First-principles data

* wurtzite-stannite Cu2CdGeS4 [Pmn21]: revPBE+D3 lattice constant a 7.627 Å, lattice constant b 6.458 Å, lattice constant c 6.258 Å [measured: a = 7.705 Å (powder X-ray diffraction, on the paper's own axes)]
* titanium(III) oxybromide [Pmmn]: r²SCAN+rVV10 lattice constant a 3.485 Å, lattice constant b 3.765 Å, lattice constant c 8.505 Å [measured: a = 3.487, b = 3.787, c = 8.529 Å (diffraction, on the paper's own axes)]
* Ag8SnSe6 [Pmn21]: MS2 (remark: it relaxed far from the starting structure) lattice constant a 8.021 Å, lattice constant b 7.735 Å, lattice constant c 10.912 Å [measured: a = 7.917, b = 7.822, c = 11.045 Å (diffraction, on the paper's own axes)]
* Ba3GeS5 [Pnma]: LAK lattice constant a 12.251 Å, lattice constant b 9.656 Å, lattice constant c 8.803 Å [measured: a = 12.053, b = 9.55, c = 8.598 Å (296 K, diffraction, on the paper's own axes)]
* MgAl2O4 spinel [Fd-3m]: r²SCAN lattice constant a 8.084 Å [measured: a = 8.08 Å (spinel, 299 K, X-ray diffraction)]
* orthorhombic palladium monogermanide: revPBE+D3 lattice constant a 5.769 Å, lattice constant b 3.464 Å, lattice constant c 6.262 Å [measured: a = 5.782, b = 3.481, c = 6.259 Å (diffraction, on the paper's own axes)]
* chalcopyrite silver aluminium diselenide [I-42d]: HSE06 lattice constant a 6.005 Å, lattice constant c 10.999 Å [measured: a = 5.95, c = 10.75 Å (chalcopyrite)]
* rock salt strontium monotelluride: r²SCAN+D3 lattice constant a 6.662 Å [measured: a = 6.66 Å (cF8)]
* LaAl [Cmcm]: PBEsol lattice constant a 9.365 Å, lattice constant b 7.683 Å, lattice constant c 5.658 Å
* LiMgVO4 [Cmcm]: revPBE+D3 lattice constant a 5.626 Å, lattice constant b 8.578 Å, lattice constant c 6.215 Å [measured: a = 5.628, b = 8.612, c = 6.238 Å (293 K, diffraction, on the paper's own axes)]
* hexagonal Laves phase CaMg2: r²SCAN+rVV10 lattice constant a 6.218 Å, lattice constant c 10.060 Å [measured: a = 6.22, c = 10.1 Å (MgZn2 type (C14))]
* Cr5Ge3 [I4/mcm]: vdW-DF-cx lattice constant a 9.224 Å, lattice constant c 4.654 Å [measured: a = 9.413, c = 4.78 Å (Cr5Si3 type)]
* monoclinic potassium hexafluoroyttrate: revTPSS lattice constant a 6.368 Å, lattice constant b 6.622 Å, lattice constant c 11.064 Å, cell angle β 124.37 degrees [measured: a = 6.338, b = 6.543 Å (single crystal, single-crystal X-ray diffraction, on the paper's own axes)]
* L21 Co2TiSn: rVV10 lattice constant a 6.117 Å [measured: a = 6.077 Å (Heusler)]
* Pd3Si [Pnma]: PBE+D3 lattice constant a 5.739 Å, lattice constant b 7.553 Å, lattice constant c 5.263 Å [measured: a = 5.735, b = 7.555, c = 5.26 Å (diffraction, on the paper's own axes)]
* rock salt stannous telluride [Fm-3m]: r²SCAN lattice constant a 6.370 Å [measured: a = 6.318 Å]